DFT results

When Mn5Si3 (P63/mcm) is measured, the formation enthalpy is -48 kcal/mol, or -0.26 eV/atom (D88, 298 K). PBE predicts that D8₈ Mn5Si3 has an energy of formation of -0.3 eV/atom. LDA gives chalcopyrite As2GeMn an energy of formation of 0.2 eV/atom. Experiment gives AlRh (Pm-3m) a formation enthalpy of -212.7 kJ/mol (powder, direct synthesis calorimetry). HSE06+D3 gives B2 AlRh an energy of formation of -1.4 eV/atom. When HfO2 (P21/c) is measured, the formation enthalpy is -1117.6 kJ/mol (monoclinic, 298 K, combustion calorimetry). BEEF-vdW gives monoclinic HfO2 (P2_1/c) an energy of formation of -3.5 eV/atom. HSEsol gives alpha-B6O an energy of formation of -0.8 eV/atom. PBE+D3 gives Sr2CdGe2OS6 (P-421m) an energy of formation of -1.3 eV/atom. As measured, H2Pr (Fm-3m) has a formation enthalpy of -0.685 eV/atom (298 K). MACE-MPA-0 (a learned potential that was trained on PBE), at its own relaxed structure and not DFT's predicts that H2Pr (Fm-3m) has an energy of formation of -0.6 eV/atom. Measurements on Na2O4W (Fd-3m) find a formation enthalpy of -1546.8 kJ/mol, or -2.2903 eV/atom (cubic, 298 K). PBE+D3 predicts that Na2O4W (Fd-3m) has an energy of formation of -2.2 eV/atom. In experiments on H2O4PRb (I-42d), the formation enthalpy is -1562.9 kJ/mol, or -2.0248 eV/atom (298 K). PBE predicts that paraelectric H2O4PRb (I-42d) has an energy of formation of -1.8 eV/atom. Measurements on NiSi (Pnma) find a formation enthalpy of -89.6 kJ/mol (298 K). HSE06+D3 gives orthorhombic NiSi (Pnma) an energy of formation of -0.6 eV/atom. MS2 gives Bi3ClO4 (C2/c) an energy of formation of -1.2 eV/atom. When Li3N (P6/mmm) is measured, the formation enthalpy is -164.8 kJ/mol (hexagonal, 298 K). rVV10 gives α-Li3N an energy of formation of -0.5 eV/atom. Experiment gives K2O (Fm-3m) a formation enthalpy of -363 kJ/mol (cubic). BEEF-vdW gives antifluorite K2O (Fm-3m) an energy of formation of -1.1 eV/atom. BLYP gives LaCuOSe (P4/nmm) an energy of formation of -2.1 eV/atom. LDA predicts that CrGe2LiO6 (P2_1/c) has an energy of formation of -2.1 eV/atom. In the lab, LaOCl (P4/nmm) shows a formation enthalpy of -1028 kJ/mol (powder, 298 K, oxide melt drop solution calorimetry). RPBE gives tetragonal LaOCl (P4/nmm) an energy of formation of -3.0 eV/atom. optB88-vdW predicts that BaOSZn (Cmcm) has an energy of formation of -2.0 eV/atom. r2SCAN+D4 predicts that Bi2Ge3O9 (P6_3/m) has an energy of formation of -1.7 eV/atom. revPBE gives InNaTe2 (I4/mcm) an energy of formation of -0.6 eV/atom. PBEsol predicts that CeMoO4Cl (Pc) has an energy of formation of -2.5 eV/atom. As measured, O8P2Sr3 (R-3m) has a formation enthalpy of -985.4 kcal/mol (298 K). RPBE predicts that alpha-O8P2Sr3 (R-3m) has an energy of formation of -2.7 eV/atom. When CrO4Sr (P21/c) is measured, the formation enthalpy is -1435 kJ/mol (monoclinic). r2SCAN gives CrO4Sr (P2_1/c) an energy of formation of -2.5 eV/atom. Experimentally, CeO4P (P21/c) has a formation enthalpy of -1942.6 kJ/mol (monazite, 298 K). rVV10 gives CeO4P (P2_1/c) an energy of formation of -3.1 eV/atom. In the lab, GaTe (C2/m) shows a formation enthalpy of -78 kJ/mol (298 K, calorimetry). PBE+D3 predicts that m-GaTe has an energy of formation of -0.3 eV/atom.